compound & space group & case & theory & remark & result & experiment \\
\hline
CsTlK₂I₄ & P2/m & - & WC & doubtful & hole mass (harmonic mean over directions) 2.418 m_e & - \\
Pt₅GaP & P4/mmm & -4.5% uniaxial strain along [110] & DFT (r2SCAN) & - & lattice constant a 3.843 Å; lattice constant c 7.011 Å; density 17.28 g/cm³; mean distance to the nearest neighbour 2.480 Å; shortest distance from Pt to its first shell of neighbours 2.415 Å; longest distance from Pt to its first shell of neighbours 2.805 Å & unstrained Pt5GaP (tetragonal, P4/mmm): a = 3.897, c = 6.651 Å \\
GaAl₃N₃As & Cm & at 4 GPa & DFT-PBEsol & - & volume 13.0 Å³/atom & - \\
NaIrSe₂ & P-3m1 & - & DFT-PBEsol & - & elastic constant C13 36.74 GPa; elastic constant C33 71.88 GPa; elastic constant C44 24.86 GPa; Poisson's ratio (Hill average) 0.275; longitudinal speed of sound in a polycrystal 3.779 km/s; transverse speed of sound in a polycrystal 2.104 km/s & - \\
Mg₃GeSe₄ & I-42m & - & PET-OMAD-S (machine-learned potential) & - & lowest optical phonon at the zone centre (negative if imaginary) 40.91 cm⁻¹ & - \\
antifluorite dilithium oxide & - & +0.8% biaxial strain in the (110) plane & PET-MAD-S 1.6+D3(BJ) (machine-learned potential) & - & volume 7.8 Å³/atom & unstrained Li2O (Fm-3m): volume 8.22 Å³/atom (diffraction) \\
Mg2Hg2S3Se & P3m1 & - & hybrid DFT (HSE06) & without LO-TO splitting & highest zone-center phonon frequency 361 cm-1 & - \\
V5RhAl2 & P-4m2 & - & DFT-PBEsol & without LO-TO splitting & highest zone-center phonon frequency 391 cm-1 & - \\
2H-carborundum & - & -0.75% biaxial strain in the (11-20) plane & hybrid DFT (HSE06) & - & calculated smallest direct gap 5.031 eV & unstrained SiC (cubic, F-43m): smallest direct gap 6.0 eV (300 K) \\
Si4GeC3 & P-43m & +0.8% biaxial strain in the (001) plane & PET-MAD-S 1.6 (machine-learned potential) & - & volume 12.7 Å³/atom & - \\
V₃S₄Se₂ & P3m1 & - & r2SCAN+D3(BJ) & - & density of states within about 0.2 eV of the Fermi level 0.445 states/eV per atom; spin polarisation near the Fermi level 79.79 %; largest spin moment on one atom 1.176 μB & - \\
Sc2ZnSiO6 & R3 & - & DD-r2SCANH & - & calculated band gap 6.90 eV & - \\